DFT results

At the GGA-PBEsol level, AgAuTi$_{6}$ (Pm$\bar{3}$, No. 200) shows a density of states within about 0.4 eV of the Fermi level of 1.158 states/eV per atom, a shear modulus (Hill average) of 69.76 GPa, a Young's modulus (Hill average) of 179.8 GPa, a highest zone-centre vibration of the computed cell of 308.0 cm⁻¹, an energy of mixing from Ti3Au and Ti3Ag in the Pm-3n structure of 1.486 meV/atom and a Poisson's ratio (Hill average) of 0.289.
According to r²SCAN, BiCu$_{3}$Se$_{4}$ (P$\bar{4}$3m, No. 215) has a volume of 23.4 Å³/atom.
In the lab, unstrained O4TiZr (alloy, Pbcn) shows a band gap of 3.65 eV (diffuse reflectance at room temperature). At the evGW0@PBEsol level, O$_{4}$TiZr (C2, No. 5) (under biaxial strain of -1.5% in the (001) plane) shows a theoretical band gap of 4.86 eV.
At the LDA level, In3Al3NP5 (P3m1) (at 3 GPa) shows a volume of 20.0 Å³/atom.